First-principles data

## KNaTa<sub>2</sub>O<sub>6</sub> (Fm-3m, cubic), -1.5% (001) biaxial strain
LMBJ results
calculated E<sub>gap</sub>: 3.94 eV

## ScGe<sub>2</sub> (Cmcm, orthorhombic), under uniaxial strain of +3.6% in the [001] direction
HSE results
calculated E<sub>gap</sub>: 0.00 eV
expt.: unstrained ScGe2 (Cmcm): band gap 0 eV (a metal, no gap)

## CsBe<sub>4</sub>P<sub>2</sub>As (P4/mmm, tetragonal)
PBEsol+D3(BJ) results
atomic volume: 16.5 Å³ per atom

## AlSb (F-43m, cubic), under uniaxial strain of -2% in the [111] direction
LDA results
atomic volume: 28.1 Å³ per atom
expt.: unstrained AlSb (F-43m): volume 28.86 Å³/atom (diffraction)

## TaCoNiCu (Pmmm)
RPA@r²SCAN results
E<sub>f</sub>: 0.00 eV/atom

## MgPt<sub>2</sub>In (Fm-3m, cubic)
r²SCAN results
E<sub>f</sub>: -0.72 eV/atom

## Y<sub>2</sub>O<sub>3</sub> (R-3c, rhombohedral)
LDA results
remark: doubtful: it includes the strain energy of another functional's geometry
E<sub>f</sub>: -3.91 eV/atom
expt.: Y2O3 (Ia-3): formation enthalpy -1905.3 kJ/mol (298 K)

## K<sub>2</sub>Li<sub>2</sub>SeTe (P4mm, tetragonal), under uniaxial strain of +2.4% in the [110] direction, other dimensions fixed
GGA-PBEsol results
softest optical mode frequency at q = 0 (negative if unstable): 77.89 cm^-1
average electronic part of the relative permittivity: 4.372
long-wavelength refractive index n<sub>∞</sub> averaged over polarisation directions: 2.091